ScGeAsS2 (space group Pmn2_1) (temperature: 300) was studied in Boltzmann equation in PBEsol, where its PBEsol-BTE ⟨κ_lat⟩ at 300 K equals 5.59 W m-1 K-1.
Sr2LaAlO5 (space group Pna21) (temperature: 300) was studied in Boltzmann equation in PBEsol, where its PBEsol-BTE ⟨κ_lat⟩ at 300 K equals 1.67 W m-1 K-1, its smallest principal value of the PBEsol BTE lattice thermal conductivity tensor at 300 K equals 1.56 W m-1 K-1, its κL,max/κL,min at 300 K from the PBEsol phonon BTE equals 1.17, its average phonon linewidth-to-frequency ratio at 300 K from the Boltzmann transport equation with PBEsol equals 4.1 % and its κC/(κP + κC) at T = 300 K (PBEsol phonon BTE) equals 34 %.
Within Boltzmann equation in PBEsol, ScF3 (space group Pnma) (temperature: 300) is found to have a PBEsol-BTE ⟨κ_lat⟩ at 300 K of 3.07 W m-1 K-1, a smallest principal value of the PBEsol BTE lattice thermal conductivity tensor at 300 K of 2.40 W m-1 K-1, a κL,max/κL,min at 300 K from the PBEsol phonon BTE of 1.65, an average phonon linewidth-to-frequency ratio at 300 K from the Boltzmann transport equation with PBEsol of 4.9 % and a κC/(κP + κC) at T = 300 K (PBEsol phonon BTE) of 27 %. Experiment gives ScF3 (Pm-3m) a thermal conductivity of 9.6 W/(m K) (single crystal, 300 K, absolute steady-state axial heat flow).
Within Boltzmann equation in PBEsol, ThNF (space group P4/nmm) (temperature: 300) is found to have a PBEsol-BTE ⟨κ_lat⟩ at 300 K of 7.21 W m-1 K-1.
FrUTaO6 (space group P2_1) (temperature: 300) was studied in Boltzmann equation in PBEsol, where its PBEsol-BTE ⟨κ_lat⟩ at 300 K equals 1.20 W m-1 K-1, its smallest principal value of the PBEsol BTE lattice thermal conductivity tensor at 300 K equals 1.09 W m-1 K-1, its κL,max/κL,min at 300 K from the PBEsol phonon BTE equals 1.16, its average phonon linewidth-to-frequency ratio at 300 K from the Boltzmann transport equation with PBEsol equals 5.4 % and its κC/(κP + κC) at T = 300 K (PBEsol phonon BTE) equals 48 %.
delafossite CuRhO2 (space group R-3m) (temperature: 300) was studied in Boltzmann equation in PBEsol, where its PBEsol-BTE ⟨κ_lat⟩ at 300 K equals 62.49 W m-1 K-1, its smallest principal value of the PBEsol BTE lattice thermal conductivity tensor at 300 K equals 59.85 W m-1 K-1, its κL,max/κL,min at 300 K from the PBEsol phonon BTE equals 1.07, its average phonon linewidth-to-frequency ratio at 300 K from the Boltzmann transport equation with PBEsol equals 1.0 % and its κC/(κP + κC) at T = 300 K (PBEsol phonon BTE) equals 0.0 %.
La2ThO4Se (space group P4/mmm) (temperature: 300) was studied in Boltzmann equation in PBEsol, where its PBEsol-BTE ⟨κ_lat⟩ at 300 K equals 7.25 W m-1 K-1.